First-principles data

compound & symmetry & system & functional & remark & result & measured \\
\hline
strontium cobalt germanide Sr$_{2}$Co$_{3}$Ge & R-3m & - & DFT (PBEsol) & - & elastic constant C13 53.91 GPa; elastic constant C33 93.44 GPa; elastic constant C44 17.90 GPa; largest spin moment on one atom 0.863 μB; Poisson's ratio (Hill average) 0.352; longitudinal speed of sound in a polycrystal 4.033 km/s & - \\
Ac1 Cs2 La1 S2 Se2 & P2/m & - & DFT-LDA & doubtful: it includes the strain energy of another functional's geometry & energy of mixing from Cs2AcLaS4 and Cs2AcLaSe4 in the P2/m structure 13.13 meV/atom & - \\
RbCsCaH4 & I4mm & - & r2SCAN meta-GGA & - & electron effective mass 0.77 electron masses & - \\
Cs1 K2 O4 Sb1 & I-4 & - & r2SCAN meta-GGA & - & electron effective mass 0.48 electron masses & - \\
Mn$_{2}$CoGa intermetallic & F-43m & ε$_{biax}$ = +3.6% in the (001) plane, all other strains zero & HSE06 hybrid DFT & doubtful & lowest optical phonon at the zone centre (negative if imaginary) 123.3 cm⁻¹ & - \\
Pt$_{3}$Cu intermetallic & P4/mmm & lattice fixed to that of Au$_{3}$Cu & DFT (PBEsol) & - & phonon-limited resistivity at 300 K 20.3 μΩ cm & - \\
I1 P1 Te1 & P3m1 & - & DFT-LDA & - & elastic constant C13 15.52 GPa; elastic constant C33 35.63 GPa; elastic constant C44 14.50 GPa; Poisson's ratio (Hill average) 0.239 & - \\
ScPd$_{5}$Al$_{4}$ intermetallic & P4/mmm & - & DFT-LDA & - & formation energy -0.92 eV per atom & - \\
C5 Si4 Ti1 & I-4 & - & HSE06 hybrid DFT & - & calculated band gap 2.74 eV & - \\
ScPtPd$_{2}$ intermetallic & P4/mmm & at 10 gigapascals & HSE06 hybrid DFT & - & volume 14.9 Å³ per atom & - \\
titanium carbide Ti$_{2}$C & R-3m & - & PBEsol+DMFT & - & largest lasting moment of a d shell in the paramagnet 0.109 μB; largest instantaneous moment of a d shell 1.569 μB; mass enhancement of the quasiparticles 1.141 & - \\
Cd3 Mg2 S3 Te2 & R3m & - & DFT (PBEsol) & - & elastic constant C33 80.86 GPa; elastic constant C44 12.29 GPa; Poisson's ratio (Hill average) 0.358; longitudinal speed of sound in a polycrystal 3.953 km/s; transverse speed of sound in a polycrystal 1.857 km/s; elastic Debye temperature 205.8 K & - \\
calcium silver arsenide CaAgAs & P6$_{3}$mc & - & SCAN+rVV10 & - & formation energy -0.84 eV per atom & - \\
wurtzite ZnS & P63mc & +2.25% shear strain between [1-100] and [0001] & vdW-DF3-opt2 & without LO-TO splitting & highest zone-center phonon 333 cm⁻¹ & unstrained ZnS (F-43m): highest zone-centre phonon 276.9 cm⁻¹ (inelastic neutron scattering at room temperature) \\
L12 CrPt$_{3}$ & Pm-3m & biaxially strained by -0.75% in the (001) plane & DFT (PBEsol) & doubtful & mean Fermi velocity 3.002 10⁵ m/s & - \\
4Hb-TaS2 & P63/mmc & +1% biaxial strain in the (0001) plane, other dimensions held & r2SCAN+D3(BJ)-ATM & - & density of states within about 0.4 eV of the Fermi level 0.532 states/eV per atom; energy relative to the unstrained cell 3.055 meV/atom; mean in-plane stress, positive in tension 2.444 GPa & - \\
magnesium cadmium selenide Mg$_{2}$CdSe$_{3}$ & Cc & - & DFT-LDA & doubtful: it includes the strain energy of another functional's geometry & formation energy -1.00 eV per atom & - \\
BaPd$_{2}$Sn intermetallic & R-3m & - & SCAN+rVV10 & - & density of states within about 0.2 eV of the Fermi level 0.544 states/eV per atom; mean Fermi velocity 6.473 10⁵ m/s & - \\
wolframite-type InVO$_{4}$ & - & - & HSE06 hybrid DFT & doubtful: it includes the strain energy of another functional's geometry & energy relative to the Cmcm structure 97.47 meV/atom & - \\
Ge2 Se1 Te3 Y6 & C2 & - & HSE06 hybrid DFT & - & volume 27.1 Å³ per atom & - \\
SnGe5C2 & Cmm2 & at 8 GPa & HSE06 hybrid DFT & - & calculated band gap 0.00 eV & - \\
potassium silver fluoride KAgF$_{2}$ & P6$_{3}$/mmc & biaxially strained by -1.5% in the (11-20) plane & r2SCAN meta-GGA & without LO-TO splitting & highest zone-center phonon 354 cm⁻¹ & - \\
In4 N4 S1 Zn1 & R3m & biaxially strained by -2% in the (0001) plane & r2SCAN meta-GGA & without LO-TO splitting & highest zone-center phonon 618 cm⁻¹ & - \\
lanthanum tantalum oxide LaTaO$_{4}$ & I4$_{1}$/a & - & r2SCANh+SOC & - & calculated band gap 6.14 eV & - \\